{"formula": "Pd2CuAl3", "sg": "P4/mmm, No. 123", "xc": "HSE06", "computed E_g [eV]": 0.00}
{"formula": "HfMoSi2C4", "sg": "P3m1, No. 156", "case": "(0001)-plane biaxial strain: +1%", "xc": "HSE03", "computed E_g [eV]": 0.00}
{"formula": "RbCN", "sg": "Pmmn, No. 59", "xc": "M06-HF", "computed E_g [eV]": 12.70}
{"formula": "Rb2In2PbSn", "sg": "P4mm, No. 99", "case": "shear strain of +5.4% between the [001] and [110] directions", "xc": "PBEsol", "computed E_g [eV]": 0.00}
{"formula": "MgCN2", "sg": "R-3m, No. 166", "case": "+1% (11-20) biaxial strain, out-of-plane dimension fixed", "xc": "r2SCAN", "computed E_g [eV]": 4.18}
{"formula": "BaAuAgSn2", "sg": "F222, No. 22", "xc": "HSE06", "computed E_g [eV]": 0.00}
{"formula": "full-Heusler Co2MnGa", "case": "under uniaxial strain of -0.8% in the [110] direction", "xc": "PBEsol+DMFT", "computed E_g [eV]": 0.00, "observed": "unstrained Co2MnGa (Fm-3m): band gap 0 eV (a metal, no gap)"}
{"formula": "Mg3STe2", "sg": "Imm2, No. 44", "xc": "HSE06", "computed E_g [eV]": 2.83}